B<sub>2</sub>BaMn<sub>2</sub>O<sub>7</sub> [No. 1] by PBE+U → atomic volume 16.1 Å³ per atom
BiInS<sub>2</sub> [No. 187], under 6 GPa pressure by DFT-PBE → N(E) within ~0.2 eV of E<sub>F</sub> 0.274 states/eV per atom, mean Fermi speed 4.338 10⁵ m/s
O<sub>6</sub>Pb<sub>2</sub>SnTi [No. 160], under biaxial strain of +1% in the (0001) plane by GLLB-SC → calculated energy band gap 4.13 eV
SiWO5 [I4mm] by DFT-PBEsol (remark: doubtful) → directionally averaged hole effective mass (harmonic mean) 1.346 mₑ
MnS [No. 36], [100] axis strained uniaxially by -0.75% by DFT-PBEsol → largest single-site spin moment (m<sub>max</sub>) 3.769 Bohr magnetons, strain energy per atom 0.240 meV per atom, σ<sub>uniaxial</sub> (tensile > 0) -0.432 GPa; vs measured: unstrained MnS (α, Fm-3m): ordered moment 5 μB (for Mn, low temperature, neutron diffraction)
Cl<sub>4</sub>CsLa [No. 166], under 6 GPa pressure by DFT-PBE → atomic volume 28.9 Å³ per atom
IrO<sub>4</sub>Ti [No. 65], [001] axis strained uniaxially by +1% by DFT-PBE → N(E) within ~0.2 eV of E<sub>F</sub> 0.378 states/eV per atom
paraelectric LiO<sub>3</sub>Ta, [0001] axis strained uniaxially by +1% by CHGNet 0.3.0 (machine-learned potential) → atomic volume 11.0 Å³ per atom; vs measured: unstrained LiO3Ta (R3c): volume 10.57 Å³/atom (293 K, diffraction)
NiFe [R-3m] by DFT-r2SCAN (remark: doubtful: it includes the strain energy of another functional's geometry) → heat of formation 0.16 eV atom⁻¹
KScHf2O6 [Pmm2] by DFT-PBE → calculated smallest direct gap 3.318 eV
B2 AlNi [No. 221], [111] axis strained uniaxially by +2% by DFT-r2SCAN → atomic volume 11.8 Å³ per atom; vs measured: unstrained AlNi (Pm-3m): volume 11.96 Å³/atom (diffraction)
MnSn<sub>2</sub> [No. 70] by DFT-r2SCAN (remark: not the ground state) → N(E) within ~0.4 eV of E<sub>F</sub> 0.591 states/eV per atom, spin polarization near E<sub>F</sub> -30.94 %, largest single-site spin moment (m<sub>max</sub>) 3.674 Bohr magnetons; vs measured: MnSn2 (I4/mcm): ordered moment 2.33 μB (for Mn)